First-principles data

NbNiGe₂Si₂ (No. 5) was studied in DFT (PBE), where its cell volume per atom equals 15.2 A^3/atom. Within DFT-LDA, Ge₅Si₇ (No. 156) (uniaxial strain ∥ [11̄00]: +2%, transverse dimensions constant) (remark: doubtful: the gap is so narrow that the bands may be crossed or inverted) is found to have a calculated min. direct gap of 0.175 eV. Within DFT (PBE), CdMnTi₂O₆ (No. 146) (+1.5% biaxial strain in (0001), no Poisson relaxation) (remark: doubtful) is found to have a calculated E_gap of 1.59 eV. BaGeO2S (P4/mmm) (on the lattice of BaTiO2S) was studied in DFT (PBEsol), where its mean distance to the closest neighbouring atom equals 2.279 Å and its avg. NN distance at the Ge site (4 neighbors) equals 2.042 Å. Within revTPSS, MoCo₂ (No. 227) is found to have a density of states N(E) averaged over approximately E_F ± 0.2 eV of 1.508 states/eV per atom, a spin polarization around the Fermi energy of -29.05 % and a largest atomic spin magnetic moment of 1.168 μB. anatase-type ZrO₂ (No. 141) (+1% equibiaxial strain in (001)) was studied in SevenNet-0 (machine-learned potential), where its strain energy per atom equals 2.033 meV per atom and its mean biaxial stress (tension positive) equals 2.171 GPa. Mn3FeNi12 (P4/mmm) was studied in MEAM (force field), where its frequency of the lowest Γ-point optical mode (negative values denote imaginary frequencies) equals 77.20 1/cm. Within r2SCAN meta-GGA, HfZrSn2Se8 (C2) (-3% biaxial strain in the (010) plane, other dimensions held) is found to have a calculated E_gap of 1.07 eV. Within HSE06 hybrid DFT, Ba₂RuSnO₆ (No. 123) (+2% uniaxial deformation along [100]) is found to have a magnetic moment per atom of 0.20 μB per atom. Sn₂CO₆ (No. 21) (at 6 GPa) was studied in DFT (PBE), where its electron band mass equals 0.38 m₀. Within DFT-LDA, TaHfC₂ (No. 164) is found to have a density of states N(E) averaged over approximately E_F ± 0.2 eV of 0.293 states/eV per atom and an average band velocity magnitude at E_F of 5.875 10⁵ m/s. ordered Hf₀.₂₅Ti₀.₇₅O₂ (No. 6) (+2% biaxial strain in (001), no Poisson relaxation) was studied in HSEsol, where its calculated min. direct gap equals 4.413 eV. When LiH2N (I-4) is measured, the volume is 8.15 Å³/atom (diffraction). Within PBE+D3(BJ), LiH₂N (No. 138) is found to have a cell volume per atom of 7.0 A^3/atom. cristobalite-type BAsO₄ was studied in HSE06@PBE, where its calculated E_gap equals 6.50 eV. Y2InGaO6 (P-6m2) (+1% biaxial strain in the (0001) plane) was studied in DFT (PBEsol), where its out-of-plane strain normal to (0001) equals -1.139 %. Within PBE+D3, Al2AsSb (R3m) is found to have a cell volume per atom of 26.4 A^3/atom. Within DFT (PBEsol), TiNb₂CN₂ (No. 107) is found to have a calculated E_gap of 0.00 eV. InGaAl₂O₆ (No. 146) (at 6 GPa) was studied in PET-OMat-S (machine-learned potential), where its cell volume per atom equals 9.8 A^3/atom. cubic RbPbBr3 (Pm-3m) (at 6 GPa) was studied in SCAN, where its electron band mass equals 0.13 m₀. Within r2SCAN meta-GGA, Th₂BiPTe₂ (No. 115) is found to have an E_form of -1.16 eV per atom. Within PET-OMAD-S (machine-learned potential), InAl₅N₃P₃ (No. 156) is found to have a frequency of the lowest Γ-point optical mode (negative values denote imaginary frequencies) of 46.88 1/cm. Within PBE+D3(BJ), Ca₄CI₄ (No. 139) is found to have an E_form of -1.18 eV per atom. Within PET-OMat-S (machine-learned potential), TiCoSi (No. 189) (-3.6% biaxial strain in (112̄0), no Poisson relaxation) is found to have a strain energy per atom of 47.69 meV per atom and a mean biaxial stress (tension positive) of -17.89 GPa. Within DFT-LDA, TiCrN₂ (No. 123) (-2.4% equibiaxial strain in (110)) is found to have a cell volume per atom of 8.4 A^3/atom. Within DFT (PBE), high-temperature hexagonal CsCuCl₃ (No. 194) (at 1 GPa) is found to have a magnetic moment per atom of 0.20 μB per atom. Within r2SCAN+D3(BJ), BaSrTi₂O₆ (No. 99) (+2.4% uniaxial deformation along [100]) is found to have a strain energy per atom of 5.464 meV per atom and a σ (uniaxial, tension positive) of 5.810 GPa. B2 MgAu (Pm-3m) was studied in DFT-LDA, where its density of states N(E) averaged over approximately E_F ± 0.2 eV equals 0.282 states/eV per atom and its average band velocity magnitude at E_F equals 13.46 10⁵ m/s. AlB₃N₄ (No. 187) (at 8 GPa) was studied in GFN1-xTB (tight binding), where its cell volume per atom equals 9.1 A^3/atom. In experiments on MnI2 (P-3m1), the band gap is 4.4 eV (film, 1 layer, scanning tunnelling microscopy and spectroscopy). Within DFT-LDA, MnI₂ (No. 12) (+0.8% uniaxial deformation along [010]) is found to have a calculated E_gap of 0.91 eV. YInN₂ (No. 129) was studied in WC, where its m_h* (harmonic average over directions) equals 0.706 m₀. Within PET-MAD-S 1.6 (machine-learned potential), ordered W₀.₂₅Mo₀.₇₅N (No. 186) is found to have an E_form of -0.49 eV per atom. Within DFT (PBE), hexagonal CdS (+3% equibiaxial strain in (0001)) is found to have an out-of-plane strain normal to (0001) of -2.571 %.